Q: What does HSE06 give for Co2Te2ClBr [Pmm2]?
A: The largest local spin magnetic moment μ_spin is 0.666 μ_B.

Q: What does rVV10 give for Ge2VF8 [C2/m]?
A: The largest local spin magnetic moment μ_spin is 0.804 μ_B.

Q: What does PBEsol give for Cs4KLiFe2F12 [R-3m]?
A: The largest local spin magnetic moment μ_spin is 4.005 μ_B.

When NiMoO4 (C2/m) is measured, the ordered moment is 1.62 μB (for Ni, 1.5 K, neutron powder diffraction).
Task: estimate the LDA result for wolframite-type NiMoO4 (remark: not the ground state).
Answer: largest local spin magnetic moment μ_spin 1.445 μ_B

Task: estimate the DD-PBE0 result for a Ga substitutional on Ge (GaGe) in Cs2GeF2Cl4 [I4/mmm] (1 in 4).
Answer: largest local spin magnetic moment μ_spin 0.174 μ_B

Task: estimate the HSEsol result for an isolated sheet of Cr2Se2ClI [Pmm2] (2 layers).
Answer: largest local spin magnetic moment μ_spin 3.138 μ_B

Q: What does mBEEF give for Ni4B4ClF19 [C2] (remark: not the ground state)?
A: The largest local spin magnetic moment μ_spin is 1.806 μ_B.

Q: What does r2SCAN+rVV10 give for juangodoyite Na2CuC2O6 [P21/c]?
A: The largest local spin magnetic moment μ_spin is 0.668 μ_B.

Task: estimate the r2SCAN result for the KOsF6 (11-20) surface [R-3] (3.8 Å film).
Answer: largest local spin magnetic moment μ_spin 2.286 μ_B

Q: What does DD-PBE0 give for a neutral F vacancy (VF) (site 3 of 3) in Cs3YF6 [P-1] (30-atom cell) (remark: doubtful: the result may have an error that comes from the set-up or the analysis)?
A: The largest local spin magnetic moment μ_spin is 0.043 μ_B.

Task: estimate the HSE06 result for Ta3Cr5N4 [P4mm] (remark: doubtful).
Answer: largest local spin magnetic moment μ_spin 2.929 μ_B

Task: estimate the r2SCAN result for Zn2CrAl3O8 [R-3m].
Answer: largest local spin magnetic moment μ_spin 2.578 μ_B

Measurements on GdCu4In (F-43m) find an ordered moment of 6.9 μB (for Gd, 2 K, hot-neutron powder diffraction).
Task: estimate the r2SCAN result for GdCu4In [F-43m] (remark: doubtful).
Answer: largest local spin magnetic moment μ_spin 6.809 μ_B

Task: estimate the HSE06 result for Mn2SnS6 [C2/m].
Answer: largest local spin magnetic moment μ_spin 3.466 μ_B

Q: What does LDA give for BaRhBiO6 [P312]?
A: The largest local spin magnetic moment μ_spin is 0.934 μ_B.

Q: What does HSE12s give for an isolated sheet of Hf2VS3Se3 [Cm] (2 layers)?
A: The largest local spin magnetic moment μ_spin is 1.847 μ_B.

Q: What does HSE06 give for the BaNbRhO6 (11-20) surface [P312] (7.9 Å film)?
A: The largest local spin magnetic moment μ_spin is 0.381 μ_B.

Q: What does PBEsol give for the (11-20) surface of GdTlTe2 [R-3m] (8.8 Å film)?
A: The largest local spin magnetic moment μ_spin is 6.790 μ_B.

Task: estimate the optPBE-vdW result for a neutral U vacancy in USb [Fm-3m] (32-atom cell).
Answer: largest local spin magnetic moment μ_spin 2.394 μ_B

Task: estimate the r2SCAN+rVV10 result for the (001) face of ferropseudobrookite (FeTi2O5) (5.0 Å film).
Answer: largest local spin magnetic moment μ_spin 3.508 μ_B

Q: What does SOGGA give for a P substitutional on Se (PSe) in Ba3In2O5Se [P4/mmm] (1 in 4) (remark: doubtful: differences from other cells or methods may come from unequal k-meshes, smearings or other settings)?
A: The largest local spin magnetic moment μ_spin is 0.301 μ_B.

Task: estimate the HSE06 result for V2TiO5 [Cmcm].
Answer: largest local spin magnetic moment μ_spin 1.631 μ_B

Task: estimate the r2SCAN result for Cr substituting for Bi (6-fold site) in BiO2 [P-1] (1 in 12) (remark: doubtful).
Answer: largest local spin magnetic moment μ_spin 0.889 μ_B

Q: What does PBE0 give for a Cl substitutional on O (ClO) in SrHOBr [P63mc] (1 in 8) (remark: doubtful: differences from other cells or methods may come from unequal k-meshes, smearings or other settings)?
A: The largest local spin magnetic moment μ_spin is 0.681 μ_B.